DFT results

CrMoN₂ (P3̄m1) (in the WMoN₂ lattice) was studied in PBE, where its magnetization M equals 0.35 μB/atom.
HfWTi₂O₈ (Pmmm) (+2.4% biaxial strain parallel to (001)) was studied in PBEsol (remark: doubtful), where its magnetization M equals 0.09 μB/atom.
1T-VTe₂ (P3̄m1) was studied in PBEsol, where its magnetization M equals 0.18 μB/atom.
huntite-type LaFe₃B₄O₁₂ was studied in PBEsol (remark: not the ground state), where its magnetization M equals 0.75 μB/atom.
Within r2SCAN, TiAl2NbCo8 (P3m1) (remark: doubtful) is found to have a magnetization M of 0.88 μB/atom.
WReSe₄ (P6̄m2) (external pressure of 0.5 GPa) was studied in LDA, where its magnetization M equals 0.00 μB/atom.
spinel MnIn₂O₄ (+1.5% (001) biaxial strain, out-of-plane dimension fixed) was studied in PBE+U, where its magnetization M equals 0.00 μB/atom.
Within r2SCAN, CoAg (P6₃/mmc) (in the CoPd lattice) is found to have a magnetization M of 0.91 μB/atom.
Experiment gives Fe (fcc, Fm-3m) a saturation moment per atom of 2.5 μB (film, metastable fcc, epitaxial, high-spin, lattice constant 3.65 A). Within LDA (VWN), fcc Fe (remark: not the ground state) is found to have a magnetization M of 0.00 μB/atom.
Mo₃VS₇Se (P3m1) (-1.5% (0001) biaxial strain, out-of-plane dimension fixed) was studied in LDA, where its magnetization M equals 0.00 μB/atom.
Within r2SCAN, AlBiFe₂O₆ (R3) is found to have a magnetization M of 0.00 μB/atom.
Within r2SCAN+rVV10, FeNi₂O₃ (P3̄m1) (+1.6% biaxial strain parallel to (101̄0)) (remark: not the ground state) is found to have a magnetization M of 1.33 μB/atom.
Within PBE+U, MnFeV4O12 (C2) is found to have a magnetization M of 0.50 μB/atom.
Within rev-vdW-DF2, VMnFe₄ (P6̄m2) (+3% (0001) biaxial strain, out-of-plane dimension fixed) (remark: doubtful) is found to have a magnetization M of 1.22 μB/atom.
Cu₄VMn₃O₈ (C2/m) was studied in PBE+U, where its magnetization M equals 0.88 μB/atom.
Experimentally, CrSb2 (I4/mcm) has a saturation moment per atom of 0.4 μB (saturation moment). Within revTPSS, CuAl2-type CrSb2 (I4/mcm) (spins ferromagnetic) is found to have a magnetization M of 0.70 μB/atom.
Within PBE, TiP (P6₃/mmc) is found to have a magnetization M of 0.12 μB/atom.
V₃CdN (Pm3̄m) was studied in r2SCAN, where its magnetization M equals 0.77 μB/atom.
A sheet of MnFeBr4 (on the lattice of MnFeCl4) was studied in PBEsol, where its magnetization M equals 1.50 μB/atom.
Within PBE+U, Ca₃FeNiO₆ (R3̄c) is found to have a magnetization M of 0.36 μB/atom.
Within PBE, SrFeCO₂ (P4/mmm) ([001] axis strained uniaxially by +0.75%) is found to have a magnetization M of 0.34 μB/atom.
Nd₂CuO₄ (I4/mmm) (+0.75% biaxial strain parallel to (001)) was studied in PBEsol, where its magnetization M equals 0.80 μB/atom.
Experimentally, CrSBr (Pmmn) has a saturation moment per atom of 0.9167 μB (orthorhombic layered van der Waals, single crystal, in a saturating field, magnetization). CrSBr (Pmmn) was studied in LDA+U, where its magnetization M equals 1.00 μB/atom.
RuCoCu2 (Fm-3m) (on the lattice of RuCoAl2) was studied in PBE, where its magnetization M equals 0.77 μB/atom.